orthorhombic PbSnOBr2 (space group Immm) by DFT-PBEsol → mean electron effective mass 0.35 m_e
Ge2SbGaTe5 (space group P3m1) by PBE+SOC → density of states within about 0.2 eV of the Fermi level 0.295 states/eV per atom
orthorhombic ordered Zr0.5Ti0.5Si (space group Cmmm) by DFT (r2SCAN) → formation energy -0.50 eV/atom
CdCoMnO4 (space group Pmmn) by PBE+U → lattice constant a 5.923 Å, lattice constant b 10.95 Å, lattice constant c 5.196 Å
WMoN2 (space group Pmc21), -1.6% biaxial strain in the (010) plane by DFT-PBEsol → volume 9.8 Å³/atom
hexagonal Ni2Ge (space group P63/mmc), 15 GPa by DFT (r2SCAN) → change in volume -6.317 %
B1 ScN, [001] axis strained by +3%, remaining dimensions unchanged by DFT-PBEsol → calculated band gap 0.00 eV; vs experimental value: unstrained ScN (Fm-3m): band gap 0.9 eV
CdI2-type PtSe2 by DFT (LDA) → volume 19.2 Å³/atom; vs experimental value: volume 20.18 Å³/atom (diffraction)
rock-salt SrSe (space group Fm-3m), under biaxial strain of +3% in the (001) plane by DFT-PBEsol → volume 31.3 Å³/atom; vs experimental value: unstrained SrSe (Fm-3m): volume 30.23 Å³/atom (diffraction)
rhombohedral Cu3NbSe3S (space group R3m), under biaxial strain of +2% in the (11-20) plane by DFT (r2SCAN) → lattice constant c 10.08 Å, density 5.035 g/cm³, mean distance to the nearest neighbour 2.368 Å, shortest distance from Cu to its first shell of neighbours 2.323 Å, longest distance from Cu to its first shell of neighbours 2.501 Å, strain normal to the (11-20) plane -1.190 %
hcp Mg, under biaxial strain of -3.6% in the (11-20) plane by DFT-PBE (remark: doubtful) → mean Fermi velocity 9.889 10⁵ m/s, energy relative to the unstrained cell 13.25 meV/atom
alpha-NaCoO2, +1% [1-100] uniaxial strain by hybrid DFT (HSE06) → calculated band gap 4.00 eV